DFT results

With MACE-MPA-0 (machine-learned potential), we obtain for Ni<sub>4</sub>PdCoMn<sub>2</sub> (Pmmm, No. 47) a bulk elastic modulus of 175 GPa.
Calculations on CaY<sub>2</sub>Se<sub>4</sub> (Fd-3m, No. 227) with DFT (PBE) yield a bulk elastic modulus of 48 GPa.
With PBE+D3(BJ), we obtain for W<sub>2</sub>S<sub>3</sub>Se (P3m1, No. 156) a bulk elastic modulus of 64 GPa.
With PET-MAD-S 1.6 (machine-learned potential), we obtain for SnGeC<sub>14</sub> (Imm2, No. 44) a bulk elastic modulus of 280 GPa.
With DFT (PBE), we obtain for SnGeSi2O8 (Pmmm) a bulk elastic modulus of 220 GPa.
With MACE-MPA-0 (machine-learned potential), we obtain for Sr2ZrPbO6 (P4/mmm) a bulk elastic modulus of 131 GPa.
With MACE-MPA-0+D3(BJ) (machine-learned potential), we obtain for PtHfS<sub>2</sub>Se<sub>2</sub> (P2/m, No. 10) a bulk elastic modulus of 40 GPa.
Calculations on TiZn (Pm-3m, No. 221) (on the lattice of ZnLi) with PET-MAD-S 1.6 (machine-learned potential) yield a bulk elastic modulus of 139 GPa.
Calculations on HfGe<sub>4</sub>SiN<sub>8</sub> (R3m, No. 160) with PET-OMAD-S (machine-learned potential) yield a bulk elastic modulus of 240 GPa.
Calculations on Ni<sub>3</sub>FeMn<sub>2</sub> (Pmmm, No. 47) with MEAM (force field) (remark: doubtful: it relaxed to a cell whose proportions differ from the given one's by over 8%) yield a bulk elastic modulus of 168 GPa.
With MACE-MPA-0 (machine-learned potential), we obtain for SrBaSb (Imm2, No. 44) a bulk elastic modulus of 26 GPa.
Calculations on c-silicon with EDIP (force field) yield a bulk elastic modulus of 100 GPa. In experiments on it, the bulk modulus is 98.8 GPa (diamond).
Calculations on Sn<sub>2</sub>CuAg<sub>5</sub> (Pm, No. 6) with PET-MAD-S 1.6 (machine-learned potential) yield a bulk elastic modulus of 83 GPa.
Calculations on niobium (Im-3m, No. 229) with DFT (r2SCAN) yield a bulk elastic modulus of 173 GPa. As measured, Nb (Im-3m) has a bulk modulus of 170 GPa.
With DFT (PBE), we obtain for B1 zirconium nitride a bulk elastic modulus of 250 GPa. Measurements on it find a bulk modulus of 248 GPa.
With Stillinger-Weber (force field), we obtain for monoclinic Cd4SSeTe2 (Pm, #6) a bulk elastic modulus of 49 GPa.
Calculations on PbCdSTe (R3m) with PET-OMat-S (machine-learned potential) yield a bulk elastic modulus of 47 GPa.
Calculations on SnRuSr<sub>2</sub>O<sub>6</sub> (P4/mmm, No. 123) with MACE-MPA-0 (machine-learned potential) yield a bulk elastic modulus of 151 GPa.
Calculations on gamma-nickel with EAM (force field) yield a bulk elastic modulus of 181 GPa. Experimentally, it has a bulk modulus of 186 GPa (300 K).
With DFT (PBEsol), we obtain for ScZnInO4 (R3m) a bulk elastic modulus of 156 GPa.
Calculations on Ca<sub>2</sub>PBr (P-6m2, No. 187) with DFT (PBEsol) yield a bulk elastic modulus of 37 GPa.
With SevenNet-l3i5+D3(BJ) (machine-learned potential), we obtain for Sr2ScTaO6 (P4/mmm) a bulk elastic modulus of 156 GPa.
Calculations on TiTaCu2 (Fm-3m) with EAM (force field) yield a bulk elastic modulus of 140 GPa.
With PBE+D3(BJ), we obtain for cadmium selenide (Fm-3m, No. 225) a bulk elastic modulus of 69 GPa. In experiments on it, the bulk modulus is 74 GPa (6-coordinate, high-pressure phase).
With DFT (PBE), we obtain for AlTlSSe (P4/mmm, No. 123) a bulk elastic modulus of 52 GPa.
Calculations on In<sub>4</sub>NP<sub>3</sub> (R3m, No. 160) with DFT (PBE) yield a bulk elastic modulus of 66 GPa.
With PET-OMat-S (machine-learned potential), we obtain for AlInYN<sub>3</sub> (P3m1, No. 156) a bulk elastic modulus of 171 GPa.
With DFT (PBEsol), we obtain for AlInAs<sub>2</sub> (Amm2, No. 38) a bulk elastic modulus of 80 GPa.
With MACE-MPA-0 (machine-learned potential), we obtain for PdIrFe<sub>2</sub> (P4/mmm, No. 123) (remark: not the ground state) a bulk elastic modulus of 167 GPa.
With DFT (PBE), we obtain for Ti<sub>4</sub>CN<sub>3</sub> (Pm-3m, No. 221) a bulk elastic modulus of 272 GPa.
Calculations on Zn<sub>6</sub>Se<sub>5</sub>Te (R3, No. 146) with PET-OMAD-S (machine-learned potential) yield a bulk elastic modulus of 59 GPa.
With EAM (force field), we obtain for NiCoFe<sub>2</sub> (P-6m2, No. 187) a bulk elastic modulus of 146 GPa.